Simulation summary

1. Pb4C3Ge (space group P-43m, #215): DFT (PBE) mean density of states in a window of roughly ±0.2 eV centred on E_F 0.204 states/eV per atom, polycrystalline shear modulus in the Voigt-Reuss-Hill approximation 31.73 GPa, VRH-averaged elastic modulus E 81.18 GPa, elastic modulus C11 91.65 GPa, elastic modulus C12 46.18 GPa, elastic modulus C44 39.67 GPa
2. TiZrBa2O6 (space group P4/mmm, #123), +2.4% uniaxial strain along [110], other dimensions held: DFT (PBE) reciprocal of the direction-averaged inverse hole effective mass 1.319 m_e, strain energy per atom 6.668 meV atom⁻¹, uniaxial stress σ (positive in tension) 6.346 GPa
3. NbTaNa2O6 (space group R-3, #148): r²SCAN+rVV10 (remark: doubtful) electron effective mass 0.49 m_e
4. AlGaNP (space group Pmm2, #25): DFT (PBE) bulk modulus K 112 GPa
5. Mo3WS4Se4 (space group P3m1, #156), -2% biaxial strain in the (0001) plane: r²SCAN+rVV10 theoretical minimum direct energy gap 1.289 eV
6. VHf2N3 (space group P-3m1, #164): WC (remark: doubtful) E_form -1.9 eV atom⁻¹
7. Al3SbAs2 (space group Imm2): revPBE bulk modulus K 58 GPa
8. ZnCd4O5 (space group I4/m, #87): DFT (r2SCAN) theoretical minimum direct energy gap 1.336 eV [experimental value: Cd0.8Zn0.2O (alloy, Fm-3m): optical gap = 2.52 eV (film, Optical gap)]
9. In6TeSe2S3 (space group Cm): HSE06@PBE theoretical band-gap energy 1.0 eV
10. Lu2O3 (lutetia) (space group P6/mmm, #191): DFT (PBEsol) crystallographic density D_x 7.961 g cm⁻³, average distance from each atom to its closest neighbor 2.207 Å, a 5.723 Å, c-axis length 2.926 Å, mean Lu-site bond distance (CN = 6) 2.207 Å [experimental value: Lu2O3 (Mn2O3 type, Ia-3): density = 9.423 g/cm³ (293 K, X-ray)]
11. K2SeBr6 (potassium hexabromoselenate) (space group Fm-3m, #225), +1% uniaxial strain along [110]: DFT (r2SCAN) crystallographic density D_x 3.646 g cm⁻³, average distance from each atom to its closest neighbor 2.829 Å, minimum first-shell coordination distance d_min of K 3.705 Å, longest K bond length in the first coordination shell 3.746 Å, average lateral strain -0.274 %
12. ZnCdS2 (space group P3m1, #156), +2.4% biaxial strain in the (0001) plane, other dimensions held: hybrid DFT (HSE06) theoretical band-gap energy 2.4 eV